First-principles data

## TaC (F-43m)
LAK results
calculated energy band gap: 0.00 eV

## silver niobate (AgNbO$_{3}$) (Cmcm), +1% [001] uniaxial strain
HSE06@PBE results
calculated energy band gap: 2.89 eV
measured: unstrained AgNbO3 (phase not stated): band gap = 2.86 eV

## GeSi$_{4}$Sn (Imm2)
PBE results
calculated energy band gap: 0.30 eV

## pyrite-type CdS2 (Pa-3), +2% uniaxial strain along [111]
PBEsol results
calculated energy band gap: 1.04 eV

## InS$_{3}$Sc, nanosheet, in the ScInSe$_{3}$ lattice
HSE06 results
calculated energy band gap: 1.81 eV

## Al$_{5}$Ga$_{3}$N$_{8}$ (Cm), biaxially strained by -1% in the (001) plane
HSE06@PBE results
calculated energy band gap: 4.68 eV

## AlNbO$_{6}$Pb$_{2}$ (Pmm2)
rev-vdW-DF2 results
calculated energy band gap: 1.84 eV

## CdO$_{2}$Sn (P4mm), in the MgSnO$_{2}$ lattice
HSE06@PBE results
calculated energy band gap: 1.05 eV

## Mg$_{2}$O$_{3}$Zn (Immm), +4.5% biaxial strain parallel to (001), zero out-of-plane strain
PBE0@PBE results
calculated energy band gap: 4.83 eV

## GeIrPt$_{3}$Si$_{3}$ (Pm), under 16 GPa pressure
PBEsol results
calculated energy band gap: 0.00 eV

## zincblende zinc sulfide (F$\bar{4}$3m), biaxially strained by +3% in the (001) plane
PBE+D3 results
calculated energy band gap: 1.85 eV
measured: unstrained ZnS (β, zincblende, F-43m): band gap = 3.84 eV

## SnSi3 (R3m)
PBE+SOC results
remark: doubtful: the gap is so narrow that the bands may be crossed or inverted
calculated energy band gap: 0.04 eV

## AlGa$_{7}$P$_{8}$ (P$\bar{4}$m2)
HSE06@PBE results
calculated energy band gap: 2.20 eV

## PbSe$_{4}$Zr (P$\bar{3}$m1)
PBE+D3(BJ) results
calculated energy band gap: 0.00 eV

## Tl8C4Te2SeS (R3m, no. 160), ε_biax = -1% in the (11-20) plane
PBEsol results
calculated energy band gap: 0.00 eV

## Ge2BiSbTe5 (P1)
HSE06 results
remark: doubtful: the k-points may have missed a band edge, or a crossing of bands
calculated energy band gap: 0.46 eV

## CuAu-ordered AsGa$_{2}$P (P$\bar{4}$m2)
PBE results
calculated energy band gap: 1.12 eV
measured: AsGa2P (alloy, F-43m): band gap = 2.0 eV (300 K)

## B$_{8}$CrW (C2/m), biaxially strained by +0.8% in the (010) plane
PBEsol results
calculated energy band gap: 0.00 eV

## MoS$_{2}$Se$_{6}$W$_{3}$, nanosheet, biaxially strained in plane by -3%
HSE06@PBE results
calculated energy band gap: 2.01 eV

## LaLi2ScO4 (C2/m), at 10 GPa
PBE results
calculated energy band gap: 3.19 eV

## Mg2CdZnSe4 (Pm)
PBE0@PBE results
calculated energy band gap: 3.12 eV

## hafnium germanate (HfGeO$_{4}$) (I$\bar{4}$m2)
PBE results
calculated energy band gap: 3.09 eV

## MoS$_{3}$SeW (P3m1)
HSE06@PBE results
calculated energy band gap: 1.12 eV

## Sc3InN4 (Cmmm)
PBEsol0 results
calculated energy band gap: 2.47 eV

## GeSb2Te4, sheet
MS2 results
calculated energy band gap: 0.42 eV

## C$_{2}$NbV (Fd$\bar{3}$m)
WC results
calculated energy band gap: 0.00 eV

## defect chalcopyrite zinc indium telluride, biaxially strained by -1.6% in the (001) plane
PBE+D3 results
calculated energy band gap: 0.81 eV
measured: unstrained ZnIn2Te4 (I-4): band gap = 1.4 eV (indirect, photoconductivity)

## magnesium tin nitride (MgSnN$_{2}$) (P$\bar{6}$m2), in the MgGeN$_{2}$ lattice
r2SCAN results
calculated energy band gap: 0.57 eV
measured: unstrained MgSnN2 (alloy, Fm-3m): band gap = 2.3 eV

## KO$_{3}$Sn (P4mm)
PBE results
calculated energy band gap: 0.00 eV

## HfN$_{4}$TaZr$_{2}$ (P3m1), biaxially strained by -0.5% in the (0001) plane
PBEsol results
calculated energy band gap: 0.00 eV

## germanium dioxide (GeO$_{2}$) (I4/m)
PBE+D3 results
calculated energy band gap: 2.72 eV
measured: GeO2 (amorphous): optical gap = 5.6 eV (absorption edge, fused glass)

## O$_{6}$RuSr$_{2}$Zr (C2/m), ε = -2.4% along [001], all other strain components zero
PBE results
calculated energy band gap: 0.00 eV